Calculated properties

* TaNbSe5 in C2/m: HSE06 calculated Eg 0.00 eV
* Zr2Pt3SSe9 in Cm: rev-vdW-DF2 calculated Eg 0.22 eV
* TaCo₂B₄ in Immm: PBEsol bulk modulus 317 GPa
* ordered Hf₀.₅Zr₀.₅NiAuAl in P3m1: MS-PBEl ΔHf -0.69 eV per atom
* In₃PAsSb in Pm, (001)-plane biaxial strain: -2%: r2SCAN a-axis length 7.443 Å, lattice constant b 4.284 Å, unit cell dimension c 10.85 Å, crystallographic density Dx 5.493 g/cm^3, average nearest-neighbor distance ⟨dNN⟩ 2.607 Å, minimum distance from As to its nearest neighbors 2.581 Å
* W₂Ta₃Ni in P4/mmm: EAM (force field) (remark: without LO-TO splitting) ω_max(Γ) 205 cm⁻¹
* tetragonal LaVO4 in I41/amd, +0.75% biaxial strain in the (001) plane: PBEsol volume per atom 15.1 A^3/atom; vs lab value: unstrained LaVO4 (P21/c): volume = 13.91 Å³/atom (diffraction)
* C12H14N4O6Hg in P-1, on the lattice of C12H14N4O6Zn: DD-r2SCANH calculated Eg 5.37 eV
* ordered YAs₀.₅Sb₀.₅ in P6̄m2: r2SCAN volume per atom 27.7 A^3/atom
* K6OSe2 in P-3m1: PBEsol calculated Eg 1.68 eV
* Hf₂Zr₄CoSn₂ in Amm2: rVV10 (remark: doubtful: it includes the strain energy of another functional's geometry) ΔHf -0.34 eV per atom
* ordered Zn₀.₅Cd₀.₅Te in P4̄m2, uniaxial strain ε = -3% along [110]: PBEsol volume per atom 30.8 A^3/atom
* BaIrPtS₆ in P312: PBEsol ΔHf -0.53 eV per atom
* AgAuAl₂S₄ in P222₁: HSE06 (remark: doubtful) hole effective mass mh* harmonically averaged over directions 0.960 m_0
* Nb₈CuNi₃Ga₁₂ in R3̄m, cell parameters taken from Nb₈CuNi₃Al₁₂: r2SCAN average nearest-neighbor distance ⟨dNN⟩ 2.592 Å, d_avg (Ga site to first-shell neighbours) 2.658 Å
* ordered SnS₀.₂₅Se₀.₇₅ in Cmmm, cell parameters taken from Ge₄SSe₃: HSE06 calculated Eg 0.00 eV; vs lab value: unstrained SnS0.25Se0.75 (alloy, Pnma): band gap = 0.94 eV (300 K)